Simulation summary

Within PBEsol, zircon-type HfSiO$_4$ (remark: without LO-TO splitting) is found to have an ω$_{max}$(Γ) of 1017 cm-1. As measured, it has a highest zone-centre phonon of 1018 cm⁻¹ (Raman spectroscopy).
Within PBEsol, Ta$_2$VN$_3$ [P-6, No. 174] (remark: without LO-TO splitting) is found to have an ω$_{max}$(Γ) of 699 cm-1.
Within r2SCAN, YP [Fm-3m, No. 225] (remark: without LO-TO splitting) is found to have an ω$_{max}$(Γ) of 237 cm-1.
Within PBEsol, NbMoRuC [P-6m2, No. 187] (remark: without LO-TO splitting) is found to have an ω$_{max}$(Γ) of 670 cm-1.
Within PET-OMAD-S+D3(BJ) (machine-learned potential), CdZnS$_2$ [P-4m2, No. 115] (-1.2% biaxial strain in the (001) plane) (remark: without LO-TO splitting) is found to have an ω$_{max}$(Γ) of 323 cm-1.
Within PET-OMAD-S (machine-learned potential), InGaSbP$_3$ [P3m1, No. 156] (remark: without LO-TO splitting) is found to have an ω$_{max}$(Γ) of 317 cm-1.
L10 TiAl was studied in r2SCAN (remark: without LO-TO splitting), where its ω$_{max}$(Γ) equals 313 cm-1.
Within PBE, ScAlN$_2$ [P-4m2, No. 115] (-0.8% biaxial strain in the (001) plane) (remark: without LO-TO splitting) is found to have an ω$_{max}$(Γ) of 653 cm-1.
Al$_3$PAs$_2$ [I-4m2, No. 119] was studied in PBEsol (remark: without LO-TO splitting), where its ω$_{max}$(Γ) equals 423 cm-1.
InPd [P-6m2, No. 187] (on the lattice of LiPd) was studied in PET-OMat-S (machine-learned potential) (remark: without LO-TO splitting), where its ω$_{max}$(Γ) equals 310 cm-1.
α-CuGaO$_2$ (at 10 GPa) was studied in PBEsol (remark: without LO-TO splitting), where its ω$_{max}$(Γ) equals 754 cm-1. Experimentally, CuGaO2 (rhombohedral delafossite, R-3m) at ambient pressure has a highest zone-centre phonon of 729 cm⁻¹ (Raman spectroscopy).
Within PBEsol, chalcopyrite Ga2PAs [I-42d] (remark: without LO-TO splitting) is found to have an ω$_{max}$(Γ) of 364 cm-1.
rutile MgF2 [P42/mnm] (at 3 GPa) was studied in PBEsol (remark: without LO-TO splitting), where its ω$_{max}$(Γ) equals 529 cm-1. When MgF2 (rutile, P42/mnm) at ambient pressure is measured, the highest zone-centre phonon is 511.2 cm⁻¹ (single crystal, 300 K, Raman spectroscopy).
sphalerite-type CdSe (+0.8% biaxial strain in the (001) plane) was studied in PBEsol (remark: without LO-TO splitting), where its ω$_{max}$(Γ) equals 167 cm-1. When unstrained CdSe (zincblende, F-43m) is measured, the zone-centre TO phonon is 169 cm⁻¹ (300 K).
Within PBEsol, LaLiGe [P63mc] (remark: without LO-TO splitting) is found to have an ω$_{max}$(Γ) of 403 cm-1.
B2AsSb [R3m] (at 4 GPa) was studied in PBEsol (remark: without LO-TO splitting), where its ω$_{max}$(Γ) equals 700 cm-1.